Benchmark for Fe2TlS3 (Cmcm)

Volume: calculated: GGA-PBE 22.28 Å³/atom; r²SCAN 22.74 Å³/atom; GGA-PBEsol 18.98 Å³/atom | measured: 22.03 Å³/atom (diffraction)